Calculated properties

Mg8Si8SeO23 [Pm] / HSE (remark: doubtful: the cells may differ in a second way, such as a distortion that only some of them made, so their differences needn't come from the stated change) / theoretical largest spacing between adjacent energy levels near the Fermi level: 5.463 eV
Al6C3N2 [R-3m], Ir substituting for Al (next to 1 N), 1 in 24 / HSE (remark: doubtful: the moment doesn't fit the electron count, so bands are partly filled on this k-mesh) / theoretical largest spacing between adjacent energy levels near the Fermi level: 1.876 eV / theoretical HOMO-LUMO energy gap ΔEHL: 0.000 eV / total spin magnetic moment of the cell: 1 μB / maximum spin magnetic moment on a single atom: 0.317 μB
monoclinic Ga₅AlAs₅Sb [No. 6] / r²SCAN / theoretical largest spacing between adjacent energy levels near the Fermi level: 0.671 eV / theoretical HOMO-LUMO energy gap ΔEHL: 0.671 eV
tausonite (SrTiO₃) / HSE / theoretical largest spacing between adjacent energy levels near the Fermi level: 3.321 eV / theoretical HOMO-LUMO energy gap ΔEHL: 3.321 eV [observed: band gap = 3.1 eV (powder, diffuse reflectance)]
monoclinic WO₃ [No. 14], Ge_W (site 2 of 2), 1 out of 8 / HSE / theoretical largest spacing between adjacent energy levels near the Fermi level: 2.457 eV / theoretical HOMO-LUMO energy gap ΔEHL: 2.457 eV / total spin magnetic moment of the cell: 2 μB / maximum spin magnetic moment on a single atom: 0.799 μB [observed: undoped WO3 (P21/c): band gap = 2.75 eV (crystalline)]
Hf₂ZrS₄Se₂, nanosheet / HSE / theoretical largest spacing between adjacent energy levels near the Fermi level: 1.826 eV / theoretical HOMO-LUMO energy gap ΔEHL: 1.826 eV
In3Ga4PAs6 [R3m] / HSE / theoretical largest spacing between adjacent energy levels near the Fermi level: 0.614 eV / theoretical HOMO-LUMO energy gap ΔEHL: 0.614 eV
triclinic Cs₃SnPSe₇ [No. 2] / HSE / theoretical largest spacing between adjacent energy levels near the Fermi level: 2.385 eV / theoretical HOMO-LUMO energy gap ΔEHL: 2.385 eV [observed: band gap = 2.09 eV (triclinic)]
orthorhombic Nb₂Ir₂GaBi [No. 43], Co_Ir, 1 out of 8 / DD-r²SCANH / theoretical largest spacing between adjacent energy levels near the Fermi level: 0.887 eV / theoretical HOMO-LUMO energy gap ΔEHL: 0.887 eV
rhombohedral Ga₃Al₅P₂As₆ [No. 160], neutral V_As (site 3 of 6), simulation box of 48 atoms / r²SCAN / theoretical largest spacing between adjacent energy levels near the Fermi level: 0.262 eV / theoretical HOMO-LUMO energy gap ΔEHL: 0.000 eV
monoclinic WMo₄Se₁₀ [No. 8], S_Se (site 2 of 10), 1 out of 20 / r²SCAN+D3(BJ) / theoretical largest spacing between adjacent energy levels near the Fermi level: 1.013 eV / theoretical HOMO-LUMO energy gap ΔEHL: 1.013 eV [observed: undoped Mo0.8W0.2Se2 (alloy, P63/mmc): smallest direct gap = 1.55 eV (single crystal, 300 K, A exciton transition energy, exciton binding not added, piezoreflectance)]
tetragonal Ga₆AlAs₇ [No. 119], P_As (site 4 of 4), 1 out of 14 / PBE0 / theoretical largest spacing between adjacent energy levels near the Fermi level: 2.137 eV / theoretical HOMO-LUMO energy gap ΔEHL: 2.137 eV
FeSi-type RuSi, vanadium-for-ruthenium substitution, 1 out of 16 / HISS / theoretical largest spacing between adjacent energy levels near the Fermi level: 0.838 eV / theoretical HOMO-LUMO energy gap ΔEHL: 0.838 eV / total spin magnetic moment of the cell: 3 μB / maximum spin magnetic moment on a single atom: 2.157 μB [observed: undoped RuSi (P213): band gap = 0.31 eV (activated resistivity)]
double perovskite Sr2AlTaO6 [Fm-3m], Bi substituting for Sr, 1 in 8 / evGW0@r²SCAN / theoretical largest spacing between adjacent energy levels near the Fermi level: 2.836 eV / theoretical HOMO-LUMO energy gap ΔEHL: 2.338 eV
rhombohedral Mn₃WO₆ [No. 148], neutral V_W (site 2 of 2), simulation box of 40 atoms / HSE (remark: not the ground state) / theoretical largest spacing between adjacent energy levels near the Fermi level: 1.185 eV / theoretical HOMO-LUMO energy gap ΔEHL: 1.185 eV / total spin magnetic moment of the cell: 54 μB / maximum spin magnetic moment on a single atom: 4.269 μB
orthorhombic BaGa₂B₂O₇ [No. 63], In_Ga, 1 out of 4 / PBEsol+D3(BJ) / theoretical largest spacing between adjacent energy levels near the Fermi level: 3.676 eV / theoretical HOMO-LUMO energy gap ΔEHL: 3.676 eV
triclinic MgPb₂SnS₄ [No. 2] / HSE / theoretical largest spacing between adjacent energy levels near the Fermi level: 0.869 eV / theoretical HOMO-LUMO energy gap ΔEHL: 0.869 eV
monoclinic MgBrAt [No. 12] / HSE06+D3(BJ) / theoretical largest spacing between adjacent energy levels near the Fermi level: 3.604 eV / theoretical HOMO-LUMO energy gap ΔEHL: 3.604 eV
BaLaAuTe3 [P21/m] / WC / theoretical largest spacing between adjacent energy levels near the Fermi level: 0.407 eV / theoretical HOMO-LUMO energy gap ΔEHL: 0.407 eV
bixbyite In₂O₃, Y_In (site 2 of 2), 1 out of 16 / GGA-PBEsol / theoretical largest spacing between adjacent energy levels near the Fermi level: 1.213 eV / theoretical HOMO-LUMO energy gap ΔEHL: 1.213 eV [observed: undoped In2O3 (Ia-3): optical gap = 3.7 eV (roughly, the onset of strong absorption, above a weak onset, at an unstated temperature)]
tetragonal AgInSnTe₄ [No. 82], Pb_Sn, 1 out of 5 / HSE / theoretical largest spacing between adjacent energy levels near the Fermi level: 0.989 eV / theoretical HOMO-LUMO energy gap ΔEHL: 0.989 eV
Sr2ZrSnO6 [P21/c], Bi substituting for Sn, 1 in 4 / HSE / theoretical largest spacing between adjacent energy levels near the Fermi level: 2.282 eV / theoretical HOMO-LUMO energy gap ΔEHL: 0.000 eV
cubic Mg₃ZnO₄ [No. 215], N_O, 1 out of 16 / RS-DDH (remark: doubtful) / theoretical largest spacing between adjacent energy levels near the Fermi level: 2.100 eV
cubic ScRhZn₄ [No. 216] / HSE / theoretical largest spacing between adjacent energy levels near the Fermi level: 0.564 eV / theoretical HOMO-LUMO energy gap ΔEHL: 0.564 eV
rhombohedral CdSbO₃ [No. 146], Al_Cd (site 1 of 2), 1 out of 8 / HSE / theoretical largest spacing between adjacent energy levels near the Fermi level: 2.080 eV / theoretical HOMO-LUMO energy gap ΔEHL: 0.000 eV
triclinic MgHgSe₂ [No. 1] / HISS / theoretical largest spacing between adjacent energy levels near the Fermi level: 2.066 eV / theoretical HOMO-LUMO energy gap ΔEHL: 2.066 eV
orthorhombic Cd₅ZnS₄Se₂ [No. 25] / HSE / theoretical largest spacing between adjacent energy levels near the Fermi level: 1.927 eV / theoretical HOMO-LUMO energy gap ΔEHL: 1.927 eV
zinc-blende BeSe [F-43m], Fe substituting for Be, 1 in 27 / HSE (remark: doubtful: differences from other cells or methods may come from unequal k-meshes, smearings or other settings) / theoretical largest spacing between adjacent energy levels near the Fermi level: 2.476 eV / theoretical HOMO-LUMO energy gap ΔEHL: 2.476 eV [observed: undoped BeSe (adamantine, F-43m): band gap = 4.3 eV (300 K)]
triclinic PbFe₂P₄O₁₄ [No. 2], neutral V_O (site 5 of 7), simulation box of 42 atoms / DD-RSH-CAM (remark: not the ground state) / theoretical largest spacing between adjacent energy levels near the Fermi level: 4.783 eV / theoretical HOMO-LUMO energy gap ΔEHL: 4.783 eV / total spin magnetic moment of the cell: 20 μB / maximum spin magnetic moment on a single atom: 4.452 μB
rhombohedral Ga₄Al₄P₇As [No. 160], Si_Al (site 4 of 4), 1 out of 12 / HSE / theoretical largest spacing between adjacent energy levels near the Fermi level: 1.330 eV / theoretical HOMO-LUMO energy gap ΔEHL: 0.000 eV
triclinic BiTaO₄, Na_Ta (site 1 of 2), 1 out of 4 / HSE / theoretical largest spacing between adjacent energy levels near the Fermi level: 2.720 eV / theoretical HOMO-LUMO energy gap ΔEHL: 2.720 eV [observed: undoped BiTaO4 (P-1): band gap = 3.06 eV (powder, UV-vis diffuse reflectance)]
Ga6PAs4Sb [Cm], neutral As-on-Ga antisite (site 6 of 6), 36-atom cell / OFR2 / theoretical largest spacing between adjacent energy levels near the Fermi level: 0.396 eV / theoretical HOMO-LUMO energy gap ΔEHL: 0.396 eV